formula & space group & case & method & result & lab value \\
\hline
tetragonal Mn2SrBaO6 & P4/mmm & at the lattice parameters of BaSrTa2O6 & rSCAN & density of states at the Fermi level 0.358 states/eV per atom; DOS spin polarization near E_F -32.98 %; maximum local spin moment 3.175 μB & - \\
monoclinic Al4Ti8CN3 & P2/m & (001) in-plane biaxial strain of +2% & DFT-PBE & cell length a 5.326 Å; unit-cell edge length b 3.076 Å; unit cell dimension c 13.49 Å; theoretical density 4.093 g/cm³; mean nearest-neighbor separation 2.291 Å; d_min(N–first shell) 2.104 Å & - \\
trigonal Zn2MgO3 & P3m1 & - & DFT-PBEsol & theoretical lowest direct bandgap 1.078 eV & Zn2MgO3 (alloy, P63mc): band gap = 3.99 eV (film, optical transmission) \\
hexagonal diamond Si & - & - & DFT-PBEsol & theoretical band gap E_g 0.3 eV & band gap = 1.2 eV (4-layer polytype, optical transmission) \\